Computed values

formula, symmetry, case, theory, remark, result, expt.
Sn3SSe5, P3m1, -, optB88-vdW, -, volume per atom 26.8 A^3/atom, -
ordered Hg0.2Zn0.8Se0.8Te0.2, Imm2, -, GGA-PBE, -, unit cell dimension a 4.189 Å; b 4.189 Å; length of lattice vector c 29.74 Å; volumetric mass density 5.763 g/cm3; average nearest-neighbor distance 2.538 Å; minimum first-shell distance around Te 2.639 Å, -
gallium(II) sulfide (GaS), -, 2D form, PBE+D3(BJ), -, electron affinity 3.81 eV, -
cubic barium titanate, Pm-3m, -, r²SCAN, -, volumetric mass density 6.077 g/cm3; average nearest-neighbor distance 2.162 Å; unit cell dimension a 3.994 Å; average distance from the Ba site to its 12 nearest neighbors 2.824 Å, "density = 6.02 g/cm³ (cubic), a = 3.98 Å (E2_1 (perovskite type))"
PbFCl-type CaFCl, -, under 2.5 GPa pressure, DFT-LDA, -, "⟨ε∞⟩ 3.232; n_avg (long-wavelength limit, mean over directions) 1.798; Δn (ne − no) -0.033", "CaFCl (P4/nmm) at ambient pressure: refractive index = 1.635 (at 589 nm, along c)"
CdMnSeTe, R-3m, -, DFT-LDA, -, heat of formation -0.11 eV per atom, -
CoPtFe2, Pmmm, -, PET-OMat-S (machine-learned potential), without LO-TO splitting, maximum zone-center phonon frequency (no LO-TO splitting) 231 1/cm, -
SrC2N2O2, C2/c, -, SevenNet-l3i5 (machine-learned potential), -, K0 31 GPa, -
GeSi2O6, C2, +1.6% biaxial strain in the (100) plane, GGA-PBE, -, conduction-band effective mass 0.53 m_0, -
AsSbSeTe2, -, sheet, HSE, -, IP 4.99 eV, -
AgLiF2, R-3m, uniaxial strain ∥ [1-100]: -2%, MACE-MPA-0 (machine-learned potential), -, volume per atom 12.5 A^3/atom, -
NiPtTe2, R3m, biaxially strained by +1.6% in the (0001) plane, GGA-PBEsol, -, volume per atom 21.0 A^3/atom, -
ordered Ge1.5Si1.5N4, R3, "+2.4% (10-10) biaxial strain, out-of-plane dimension fixed", HSE06@PBE, -, calculated energy gap 3.61 eV, -
Li2TaNbO6, P4mm, -, GW (G0W0 from PBEsol), -, calculated energy gap 3.51 eV, -
GeSiC2, P-4m2, -2.25% biaxial strain in the (001) plane, GFN1-xTB (tight binding), -, volume per atom 11.5 A^3/atom, -
SnZrTi2O8, I-4, uniaxial strain ∥ [001]: +2.4%, rigid-ion Morse (force field), -, volume per atom 11.3 A^3/atom, -
PdAu4Cu3Sn4, C2/m, -2.4% uniaxial strain along [001], SevenNet-0 (machine-learned potential), -, E(ε) − E(0) 1.554 meV/atom; axial stress under uniaxial loading (tensile positive) -1.093 GPa, -
wurtzite boron phosphide, -, -, GW (G0W0 from PBEsol), -, calculated direct band gap 3.590 eV, "BP (F-43m): smallest direct gap = 4.25 eV (film, photo- and electroreflectance)"
Ru2ScKO6, Amm2, -, GGA-PBE, -, density of electronic states g(E) within roughly 0.2 eV on either side of the Fermi level 0.633 states/eV per atom; spin polarization near the Fermi level 17.66 %; largest atomic spin magnetic moment 0.557 μB, -
L12 Ni3Ti, Pm-3m, -, DFT-LDA, -, heat of formation -0.53 eV per atom, Ni3Ti (P63/mmc): formation enthalpy = -140.3 kJ/mol
ordered Mg0.25Zn0.75Se0.5Te0.5, P3m1, biaxially strained by +2.4% in the (0001) plane, PET-OMat-S (machine-learned potential), -, E(ε) − E(0) 8.404 meV/atom; avg. in-plane stress (+ = tension) 1.958 GPa, -
Ge3C, Pmn2_1, -, r2SCAN+rVV10, -, density of electronic states g(E) within roughly 0.2 eV on either side of the Fermi level 0.059 states/eV per atom, -
B1-molybdenum mononitride, -, -, DFT-LDA, -, density of electronic states g(E) within roughly 0.2 eV on either side of the Fermi level 0.806 states/eV per atom; mean Fermi velocity ⟨vF⟩ 6.305 10⁵ m/s, -
Mg4As2O9, P-3, P-3 atomic arrangement with 67% mixed pairs, optB86b-vdW, doubtful: it includes the strain energy of another functional's geometry, heat of formation -2.24 eV per atom, -